First-principles data

Formula & Symmetry & System & Method & Result & measured \\
\hline
wurtzite silicon carbide & - & started as wurtzite & DFT (PBE) & C$_{33}$ 532.6 GPa; C$_{44}$ 151.4 GPa; ΔE relative to P63mc 3.49 meV per atom; ν (Hill average) 0.165; theoretical Vickers hardness (H$_{v}$, empirical model) 27.89 GPa; polycrystalline P-wave velocity 12.04 km/s & SiC (phase not stated): Poisson's ratio 0.19 (bulk value), longitudinal speed of sound 12021 m/s (ceramic, direct sintered, density 3.147 g/cm3, ultrasonic); SiC (α, P63mc): Vickers hardness 24 GPa (298 K, approximate value, micro Vickers indentation) \\
NaSbSe$_{2}$ & R$\bar{3}$m, #166 & - & DFT (PBEsol) & C$_{33}$ 53.35 GPa; C$_{44}$ 23.15 GPa; ν (Hill average) 0.255; polycrystalline P-wave velocity 3.757 km/s; v$_{t}$ (polycrystal) 2.155 km/s; Debye temperature derived from elastic moduli 242.7 K & - \\
MgSnO3 & R32 & - & DFT (PBEsol) & C$_{33}$ 259.8 GPa; C$_{44}$ 79.29 GPa; ν (Hill average) 0.283; polycrystalline P-wave velocity 6.857 km/s; v$_{t}$ (polycrystal) 3.771 km/s; Debye temperature derived from elastic moduli 557.5 K & - \\
InAg$_{3}$O$_{2}$ & R$\bar{3}$m, #166 & - & DFT (PBE) & C$_{33}$ 70.50 GPa; C$_{44}$ 4.21 GPa & - \\
1T-tin disulfide & - & - & DFT-LDA & C$_{33}$ 34.53 GPa; C$_{44}$ 15.20 GPa; ν (Hill average) 0.246 & C33 39 GPa (2H (also labelled 1T), trigonal berndtite, single crystal, 295 K, rho*v_L^2 from time-domain Brillouin scattering velocity) \\
Al2PAs & R3m & - & DFT (PBE) & C$_{33}$ 148.8 GPa; C$_{44}$ 38.09 GPa; ν (Hill average) 0.258; theoretical Vickers hardness (H$_{v}$, empirical model) 6.510 GPa; polycrystalline P-wave velocity 6.649 km/s; v$_{t}$ (polycrystal) 3.799 km/s & - \\
WNbTe4 (tungsten niobium telluride) & P-6m2, No. 187 & - & rev-vdW-DF2 & C$_{33}$ 46.63 GPa; C$_{44}$ 19.69 GPa; ν (Hill average) 0.226 & - \\
bismuth oxyselenide & I4/mmm, #139 & - & DFT (PBE) & C$_{33}$ 112.8 GPa; C$_{44}$ 11.04 GPa & - \\
Sr2NF & R-3m & - & DFT (PBE) & C$_{33}$ 84.17 GPa; C$_{44}$ 24.06 GPa; ν (Hill average) 0.251; polycrystalline P-wave velocity 4.687 km/s; v$_{t}$ (polycrystal) 2.703 km/s; Debye temperature derived from elastic moduli 332.1 K & - \\
rutile HfO2 & P42/mnm & - & r²SCAN+D3(BJ)-ATM & C$_{33}$ 491.6 GPa; C$_{44}$ 109.5 GPa; ν (Hill average) 0.296 & HfO2 (phase not stated): Poisson's ratio 0.2 \\
CsRbF$_{2}$ & P4/mmm, #123 & - & DFT (PBE) & C$_{33}$ 43.88 GPa; C$_{44}$ 8.85 GPa & - \\
high-pressure rhombohedral KO$_{3}$Cl & - & - & r2SCAN meta-GGA & C$_{33}$ 16.79 GPa; C$_{44}$ 15.43 GPa; ν (Hill average) 0.246; polycrystalline P-wave velocity 3.728 km/s; v$_{t}$ (polycrystal) 2.165 km/s; Debye temperature derived from elastic moduli 282.7 K & - \\
CsNaF2 & P4/mmm & - & PBE+D3 & C$_{33}$ 61.39 GPa; C$_{44}$ 10.84 GPa & - \\
ZrTiS4 & P-3m1 & - & optB88-vdW & C$_{33}$ 45.69 GPa; C$_{44}$ 12.34 GPa; ν (Hill average) 0.228 & - \\
Sc$_{3}$GaN$_{4}$ & P4/mmm, #123 & on the lattice of Sc3InN4 & DFT (PBE) & C$_{33}$ 219.3 GPa; C$_{44}$ 142.5 GPa; ν (Hill average) 0.191; polycrystalline P-wave velocity 8.085 km/s; v$_{t}$ (polycrystal) 4.995 km/s; Debye temperature derived from elastic moduli 717.6 K & - \\
tungsten trisulfide & P4/ncc, #130 & - & DFT (PBEsol) & C$_{33}$ 12.78 GPa; C$_{44}$ 4.24 GPa; ν (Hill average) 0.222 & - \\